Computed values

Ta$_2$Mo$_5$ (C2/m, #12); HSE06 hybrid DFT; formation energy -0.16 eV per atom
ReTi$_2$S$_2$Se$_4$ (P3m1, #156); r2SCAN meta-GGA; density of states within about 0.2 eV of the Fermi level 0.409 states/eV per atom
Cd$_3$Be$_2$Se$_5$ (Imm2, #44); DFT (PBEsol); bulk modulus 61 GPa
Ga$_2$Al$_3$InN$_6$ (P1, #1); WC; computed band gap 2.07 eV
C$_{18}$H$_{24}$N$_2$O$_4$ (P-1, #2); AK13 (remark: doubtful); electron effective mass 5.35 electron masses
Cs$_2$MnF$_2$I$_4$ (I4/mmm, #139); GAM; magnetic moment 0.35 μB per atom
ScBiS$_3$ (R3c, #161), biaxially strained by -2% in the (0001) plane; r2SCAN meta-GGA; volume 23.6 Å³ per atom
NaCuBi$_2$O$_2$Se$_2$ (P-4m2, #115); HSE06 hybrid DFT; formation energy -0.79 eV per atom
ScGa (Pnma, #62); DFT (PBEsol); bulk modulus 85 GPa
Mg$_2$NiGaO$_6$ (R3, #146), biaxially strained by +1% in the (0001) plane; DFT (PBEsol); volume 9.7 Å³ per atom
C4H5BrClN3 (P-1), +4.5% biaxial strain in the (001) plane; PET-OMAD-S+D3(BJ) (machine-learned potential); volume 11.9 Å³ per atom; vs experiment: unstrained C4H5BrClN3 (P-1): volume 11.97 Å³/atom (158 K, diffraction)
CoCu$_8$ (I4/mmm, #139); HSE06 hybrid DFT; density of states within about 0.2 eV of the Fermi level 0.250 states/eV per atom; spin polarisation near the Fermi level -6.69 %; largest spin moment on one atom 1.958 μB
Cs$_2$TlCl$_3$ (Immm, #71); r2SCAN meta-GGA; volume 39.4 Å³ per atom
Sr4Sn3Si (Pmm2), +1.5% uniaxial strain along [001]; TM; density of states within about 0.2 eV of the Fermi level 0.465 states/eV per atom
La2PdAuAg4 (P1), P1 order with 33% unlike pairs; DFT (PBEsol); formation energy -0.37 eV per atom
BaCaCu$_8$P$_4$ (C2/m, #12), biaxially strained by -0.75% in the (100) plane; r2SCAN meta-GGA; longest distance from Ba to its first shell of neighbours 3.490 Å; strain normal to the (100) plane 0.432 %
AgBC$_4$N$_4$ (P-43m, #215), pressurized to 6 GPa; DFT (PBEsol); volume 16.6 Å³ per atom
Pt$_4$Al$_5$In (Cm, #8); DFT (PBEsol); volume 16.5 Å³ per atom
Ta$_2$NbIr$_3$Ga$_3$ (Amm2, #38), Amm2 site ordering, fraction of unlike pairs = 67%; r2SCAN meta-GGA; computed band gap 0.00 eV
CsKMoBr$_6$ (F-43m, #216), at the lattice parameters of CsKUBr$_6$; DFT (PBEsol); density of states within about 0.2 eV of the Fermi level 0.706 states/eV per atom; spin polarisation near the Fermi level 100 %; largest spin moment on one atom 1.400 μB
NaScS$_2$ (R-3m, #166), ε = +3% along [11-20], all other strain components zero; DD-r2SCANH; computed band gap 3.13 eV
FeTi$_2$Te$_4$ (C2/m, #12); DFT (PBEsol); density of states within about 0.2 eV of the Fermi level 0.705 states/eV per atom; shear modulus (Hill average) 53.79 GPa; Young's modulus (Hill average) 133.4 GPa; Poisson's ratio (Hill average) 0.241; longitudinal speed of sound in a polycrystal 4.594 km/s; transverse speed of sound in a polycrystal 2.685 km/s
NaCaTlGe (F-43m, #216); r2SCAN meta-GGA; formation energy -0.32 eV per atom
TiZrO4 (C2/m), -3% uniaxial strain along [001]; HSE06 hybrid DFT; computed band gap 4.74 eV; vs experiment: unstrained TiZrO4 (alloy, Pbcn): band gap 3.65 eV (diffuse reflectance at room temperature)